DFT results

[vdW-DF3-opt2] SnHf₂C MAX phase [P6₃/mmc, #194]: isotropic modulus of rigidity = 90.2 GPa, isotropic modulus of elasticity E = 225 GPa, Poisson coefficient ν in the isotropic approximation = 0.245, C11 = 252 GPa, C12 = 69.3 GPa, C13 = 106 GPa [measured: Young's modulus = 237 GPa]
[r2SCAN+D4] B6O [R-3m]: isotropic modulus of rigidity = 221 GPa, isotropic modulus of elasticity E = 508 GPa, Poisson coefficient ν in the isotropic approximation = 0.147, C11 = 622 GPa, C12 = 129 GPa, C13 = 49.0 GPa [measured: shear modulus = 198 GPa (ceramic, 298 K, with <1% B2O3, extrapolated to zero porosity), Young's modulus = 470 GPa (ceramic, 298 K, with <1% boron, extrapolated to zero porosity)]
[revPBE+D3] rock-salt NaF: isotropic modulus of rigidity = 31.4 GPa, isotropic modulus of elasticity E = 76.9 GPa, Poisson coefficient ν in the isotropic approximation = 0.223, C11 = 104 GPa, C12 = 17.3 GPa, C13 = 17.3 GPa [measured: shear modulus = 31.4 GPa (298 K, ultrasonic pulse superposition), Young's modulus = 76 GPa, Poisson's ratio = 0.236 (isotropic average of measured elastic constants), C11 = 97.1 GPa (single crystal), C12 = 23.8 GPa]
[PBE] AlScO₃ perovskite: isotropic modulus of rigidity = 115 GPa, isotropic modulus of elasticity E = 291 GPa, Poisson coefficient ν in the isotropic approximation = 0.262, C11 = 419 GPa, C12 = 144 GPa, C13 = 125 GPa [measured: shear modulus = 140 GPa (perovskite, isotropic aggregate)]
[vdW-DF3-opt2] CaB6 [Pm-3m]: isotropic modulus of rigidity = 84.6 GPa, isotropic modulus of elasticity E = 215 GPa, Poisson coefficient ν in the isotropic approximation = 0.268, C11 = 443 GPa, C12 = 9.9 GPa, C13 = 9.9 GPa [measured: Young's modulus = 451 GPa (CaB6 type)]
[LAK] rutile MnF₂ [P4₂/mnm, #136]: isotropic modulus of rigidity = 25.6 GPa, isotropic modulus of elasticity E = 70.8 GPa, Poisson coefficient ν in the isotropic approximation = 0.383, C11 = 110 GPa, C12 = 98.7 GPa, C13 = 81.8 GPa [measured: shear modulus = 29.99 GPa (rutile, 293 K, Hill average of single-crystal constants, pulse ultrasonic), Poisson's ratio = 0.343 (rutile, 298 K, Hill average from single-crystal elastic constants, resonance), C11 = 103 GPa (rutile, single crystal, ultrasonic light diffraction), C12 = 79.5 GPa (rutile, single crystal, 300 K, ultrasonic velocity), C13 = 70.9 GPa (295 K, average of earlier room-temperature measurements)]
[PBEsol] Ga₅Y₃O₁₂ [Ia3̄d, #230]: isotropic modulus of rigidity = 84.3 GPa, isotropic modulus of elasticity E = 217 GPa, Poisson coefficient ν in the isotropic approximation = 0.287, C11 = 274 GPa, C12 = 117 GPa, C13 = 117 GPa [measured: shear modulus = 92 GPa (garnet, single crystal, average from measured elastic constants, Brillouin scattering), Young's modulus = 235 GPa (garnet, single crystal, average from measured elastic constants, Brillouin scattering), Poisson's ratio = 0.28 (garnet, single crystal, average from measured elastic constants, Brillouin scattering), C11 = 290.3 GPa (ultrasonic velocities), C12 = 117 GPa (garnet)]
[PBE0] buetschliite (K₂CaC₂O₆): isotropic modulus of rigidity = 23.4 GPa, isotropic modulus of elasticity E = 59.9 GPa, Poisson coefficient ν in the isotropic approximation = 0.280, C11 = 117 GPa, C12 = 35.0 GPa, C13 = 24.4 GPa
[HSE06+D3] wurtzite CuH: isotropic modulus of rigidity = 42.3 GPa, isotropic modulus of elasticity E = 114 GPa, Poisson coefficient ν in the isotropic approximation = 0.346, C11 = 178 GPa, C12 = 97.8 GPa, C13 = 93.3 GPa
[r2SCAN+D4] NaBH4 [P42/nmc]: isotropic modulus of rigidity = 13.1 GPa, isotropic modulus of elasticity E = 32.9 GPa, Poisson coefficient ν in the isotropic approximation = 0.259
[BEEF-vdW] MnB₄ [P2₁/c, #14]: isotropic modulus of rigidity = 240 GPa, isotropic modulus of elasticity E = 555 GPa, Poisson coefficient ν in the isotropic approximation = 0.159, C11 = 519 GPa, C12 = 86.4 GPa, C13 = 98.5 GPa
[HSE06] chalcopyrite ZnGeAs₂ [I4̄2d, #122]: isotropic modulus of rigidity = 43.4 GPa, isotropic modulus of elasticity E = 107 GPa, Poisson coefficient ν in the isotropic approximation = 0.239, C11 = 109 GPa, C12 = 47.6 GPa, C13 = 49.3 GPa
[r2SCAN+rVV10] Al₂Y [Fd3̄m, #227]: isotropic modulus of rigidity = 69.7 GPa, isotropic modulus of elasticity E = 165 GPa, Poisson coefficient ν in the isotropic approximation = 0.183, C11 = 192 GPa, C12 = 34.0 GPa, C13 = 34.0 GPa [measured: C11 = 171 GPa]
[r2SCAN+D3] NbSe₃ [P2₁/m, #11]: isotropic modulus of rigidity = 27.7 GPa, isotropic modulus of elasticity E = 69.2 GPa, Poisson coefficient ν in the isotropic approximation = 0.249, C11 = 58.5 GPa, C12 = 18.4 GPa, C13 = 26.1 GPa [measured: Young's modulus = 250 GPa (298 K, along chain axis, vibrating reed)]
[optB86b-vdW] B2 AlCo [Pm3̄m, #221]: isotropic modulus of rigidity = 123 GPa, isotropic modulus of elasticity E = 302 GPa, Poisson coefficient ν in the isotropic approximation = 0.231, C11 = 314 GPa, C12 = 124 GPa, C13 = 124 GPa [measured: Young's modulus = 300 GPa (B2, 250 K)]
[optB88-vdW] BaV₂O₆·H₂O [P2₁2₁2₁, #19]: isotropic modulus of rigidity = 17.9 GPa, isotropic modulus of elasticity E = 46.1 GPa, Poisson coefficient ν in the isotropic approximation = 0.286, C11 = 64.0 GPa, C12 = 32.3 GPa, C13 = 25.8 GPa
[LAK] antiferroelectric orthorhombic HfPbO₃: isotropic modulus of rigidity = 80.5 GPa, isotropic modulus of elasticity E = 201 GPa, Poisson coefficient ν in the isotropic approximation = 0.250, C11 = 205 GPa, C12 = 82.3 GPa, C13 = 66.6 GPa
[rVV10] skutterudite Fe₄CeP₁₂: isotropic modulus of rigidity = 125 GPa, isotropic modulus of elasticity E = 291 GPa, Poisson coefficient ν in the isotropic approximation = 0.163, C11 = 321 GPa, C12 = 55.4 GPa, C13 = 55.4 GPa
[r2SCAN0] hcp Tm [P6₃/mmc, #194] (remark: perhaps far from converged in the k-mesh): isotropic modulus of rigidity = 40.7 GPa, isotropic modulus of elasticity E = 95.7 GPa, Poisson coefficient ν in the isotropic approximation = 0.176, C11 = 105 GPa, C12 = 33.2 GPa, C13 = 11.8 GPa [measured: shear modulus = 30.5 GPa (hexagonal), Young's modulus = 74 GPa (hcp, 300 K), Poisson's ratio = 0.213 (polycrystal, 295 K), C11 = 92.5 GPa (ultrasonic velocities at room temperature), C12 = 33.5 GPa (ultrasonic velocities at room temperature)]
[r2SCAN+D3] dolomite CaMg(CO3)2 [R-3]: isotropic modulus of rigidity = 48.7 GPa, isotropic modulus of elasticity E = 126 GPa, Poisson coefficient ν in the isotropic approximation = 0.294, C11 = 218 GPa, C12 = 74.0 GPa, C13 = 64.8 GPa [measured: shear modulus = 45 GPa (dolomite, isotropic polycrystalline average), Young's modulus = 116.6 GPa (dolomite), Poisson's ratio = 0.292 (trigonal, 298 K, Hill average of single-crystal stiffnesses, ultrasonic pulse), C11 = 205 GPa (dolomite), C12 = 68.5 GPa (Brillouin scattering), C13 = 57.4 GPa (dolomite)]
[B3LYP] CoS₂ [Pa3̄, #205]: isotropic modulus of rigidity = 59.5 GPa, isotropic modulus of elasticity E = 135 GPa, Poisson coefficient ν in the isotropic approximation = 0.132, C11 = 241 GPa, C12 = 29.6 GPa, C13 = 28.4 GPa
[BEEF-vdW] scheelite LuLiF₄: isotropic modulus of rigidity = 35.2 GPa, isotropic modulus of elasticity E = 92.0 GPa, Poisson coefficient ν in the isotropic approximation = 0.306, C11 = 126 GPa, C12 = 48.9 GPa, C13 = 54.4 GPa
[MS2] PtCaO₃ [Cmcm, #63]: isotropic modulus of rigidity = 77.9 GPa, isotropic modulus of elasticity E = 202 GPa, Poisson coefficient ν in the isotropic approximation = 0.296, C11 = 362 GPa, C12 = 98.2 GPa, C13 = 66.6 GPa
[r²SCAN] Sr [Fm-3m]: isotropic modulus of rigidity = 4.47 GPa, isotropic modulus of elasticity E = 11.9 GPa, Poisson coefficient ν in the isotropic approximation = 0.331, C11 = 14.5 GPa, C12 = 10.3 GPa, C13 = 10.3 GPa [measured: shear modulus = 6.08 GPa (fcc, 298 K, annealed), Young's modulus = 15.7 GPa (fcc, 300 K, annealed), Poisson's ratio = 0.28 (fcc, polycrystal), C11 = 17 GPa (from measured phonon spectra), C12 = 12.04 GPa (from measured phonon spectra)]
[vdW-DF2] eitelite Na₂MgC₂O₆: isotropic modulus of rigidity = 37.4 GPa, isotropic modulus of elasticity E = 95.1 GPa, Poisson coefficient ν in the isotropic approximation = 0.271, C11 = 171 GPa, C12 = 44.9 GPa, C13 = 28.8 GPa
[LAK] Bi12TiO20 [I23]: isotropic modulus of rigidity = 29.3 GPa, isotropic modulus of elasticity E = 74.9 GPa, Poisson coefficient ν in the isotropic approximation = 0.280, C11 = 116 GPa, C12 = 26.8 GPa, C13 = 26.8 GPa [measured: C11 = 125 GPa (295 K), C12 = 26 GPa (295 K, piezoelectric resonance)]
[r²SCAN] sperrylite (PtAs₂): isotropic modulus of rigidity = 99.9 GPa, isotropic modulus of elasticity E = 246 GPa, Poisson coefficient ν in the isotropic approximation = 0.232, C11 = 335 GPa, C12 = 62.3 GPa, C13 = 62.3 GPa
[B3LYP] zinc-blende CuCl: isotropic modulus of rigidity = 12.1 GPa, isotropic modulus of elasticity E = 33.0 GPa, Poisson coefficient ν in the isotropic approximation = 0.365, C11 = 49.7 GPa, C12 = 36.3 GPa, C13 = 36.3 GPa [measured: shear modulus = 8.9 GPa, Young's modulus = 24.8 GPa, Poisson's ratio = 0.396 (zincblende, Hill average from single-crystal stiffnesses, ultrasonic pulse), C11 = 45.5 GPa (cubic), C12 = 36.3 GPa (sphalerite)]
[HSEsol] rutile NiF₂: isotropic modulus of rigidity = 48.0 GPa, isotropic modulus of elasticity E = 128 GPa, Poisson coefficient ν in the isotropic approximation = 0.337, C11 = 157 GPa, C12 = 120 GPa, C13 = 101 GPa [measured: shear modulus = 45.9 GPa (rutile, 300 K, Hill average from single-crystal elastic constants, ultrasonic pulse), Poisson's ratio = 0.331 (rutile, 300 K, Hill average from single-crystal elastic constants, ultrasonic pulse), C11 = 145 GPa (300 K, ultrasonic pulse superposition), C12 = 110.4 GPa (300 K, ultrasonic pulse superposition), C13 = 90.9 GPa (300 K, ultrasonic pulse superposition)]
[LDA] PbFCl-type BaClF: isotropic modulus of rigidity = 22.8 GPa, isotropic modulus of elasticity E = 60.3 GPa, Poisson coefficient ν in the isotropic approximation = 0.321, C11 = 88.5 GPa, C12 = 33.6 GPa, C13 = 45.8 GPa [measured: C11 = 71.9 GPa (sound velocities), C12 = 28.2 GPa (sound velocities), C13 = 31.9 GPa (sound velocities)]
[SCAN] TlSe-type InTlSe₂: isotropic modulus of rigidity = 13.9 GPa, isotropic modulus of elasticity E = 35.9 GPa, Poisson coefficient ν in the isotropic approximation = 0.292, C11 = 43.4 GPa, C12 = 18.0 GPa, C13 = 15.8 GPa [measured: C11 = 42.11 GPa (single crystal, ultrasonic pulse-echo overlap), C12 = 12.59 GPa (single crystal, ultrasonic pulse-echo overlap), C13 = 8.93 GPa (single crystal, ultrasonic pulse-echo overlap)]
[PBE0] skutterudite CoAs₃ [Im3̄, #204]: isotropic modulus of rigidity = 103 GPa, isotropic modulus of elasticity E = 242 GPa, Poisson coefficient ν in the isotropic approximation = 0.180, C11 = 281 GPa, C12 = 48.4 GPa, C13 = 48.4 GPa